First-principles data

PET-OMat-S (machine-learned potential) gives Bi2Ge2S2Te3 (Cm) a volume per atom of 32.3 Å^3/atom.
PBE0@PBE predicts that rutile tin(IV) oxide (P42/mnm) (-2% uniaxial strain along [001]) has a calculated E_g^dir of 3.576 eV. Experimentally, unstrained SnO2 (rutile, P42/mnm) has a band gap of 3.5 eV.
LDA gives Fe2Ni3Zn (P4/mmm) a mean density of states in a window of roughly ±0.4 eV centred on E_F of 1.723 states/eV per atom and a largest atomic spin magnetic moment of 0.001 μ_B.
LDA gives Fe3Ni2 (P4/mmm) a magnetization M of 0.98 μB/atom. Experiment gives Fe0.6Ni0.4 (alloy, Fm-3m) a saturation moment per atom of 1.8 μB (experimental value quoted from Swartzendruber et al.).
PBE gives IrRu (P-3m1) a mean density of states in a window of roughly ±0.2 eV centred on E_F of 0.862 states/eV per atom and a mean Fermi velocity ⟨v_F⟩ of 5.318 10⁵ m/s.
rev-vdW-DF2 predicts that S6Sn2V (P-3m1) (+1.5% uniaxial strain along [0001]) has a mean density of states in a window of roughly ±0.2 eV centred on E_F of 0.312 states/eV per atom, a spin polarisation near the Fermi level of 87.09 %, a largest atomic spin magnetic moment of 1.133 μ_B, a strain energy of 0.168 meV per atom and a uniaxial tensile stress (negative in compression) of 0.398 GPa.
PBEsol gives AlCu2GaO4 (P-3m1) (remark: without LO-TO splitting) a top zone-centre optical mode of 775 cm^-1.
rev-vdW-DF2 predicts that TiPtS4 (P-3m1) has a mean density of states in a window of roughly ±0.2 eV centred on E_F of 0.184 states/eV per atom.
PBEsol0 gives GeO4Ti (P-3m1) (+2.25% uniaxial strain along [11-20]) a calculated E_g^dir of 5.402 eV.
PBE gives barium nickel tetrafluoride (Cmc21) a volume per atom of 15.2 Å^3/atom. In experiments on it, the volume is 14.59 Å³/atom (296 K, diffraction).
PBEsol predicts that hafnium titanate (I-4m2) (-2.4% biaxial strain in the (001) plane) has a frequency of the lowest Γ-point optical mode (negative values denote imaginary frequencies) of 98.18 cm^-1, an average electronic part of the relative permittivity of 5.340, an isotropically averaged refractive index n(λ → ∞) of 2.311 and a birefringence (n_e − n_o) of -0.144. As measured, HfTiO4 (orthorhombic, Pbcn) has a refractive index of 2.08 (film, at 550 nm, as deposited, XPS Hf:Ti 0.48:0.52).
PBEsol gives F6KRbV (F-43m) a ρ of 2.637 g/cc, a ⟨d_NN⟩ of 2.089 Å, an a of 9.000 Å and a mean bond length between the Rb site and its 6 nearest neighbours of 2.652 Å.
CHGNet 0.3.0 (machine-learned potential) gives CK4O6Zr (Imm2) a Hill shear modulus of 11.31 GPa, a Hill-averaged Young's modulus of 30.46 GPa, a Poisson's ratio (Voigt–Reuss–Hill average) of 0.347, a polycrystalline P-wave velocity of 4.269 km s⁻¹, a transverse elastic wave velocity in the polycrystal of 2.065 km s⁻¹ and a Debye characteristic temperature from elastic data of 261.0 K.
PBE+D3(BJ) gives 1T-platinum disulphide (P-3m1) (on the lattice of PtSe2) a frequency of the lowest Γ-point optical mode (negative values denote imaginary frequencies) of 250.7 cm^-1.
PBE predicts that Mo2Pt3 (P-3m1) (on the lattice of Mo2Ru3) has a mean density of states in a window of roughly ±0.2 eV centred on E_F of 1.310 states/eV per atom.
PBEsol predicts that GeMgO6Y2 (P4/mmm) (on the lattice of MgLa2GeO6) has a calculated bandgap energy of 2.51 eV.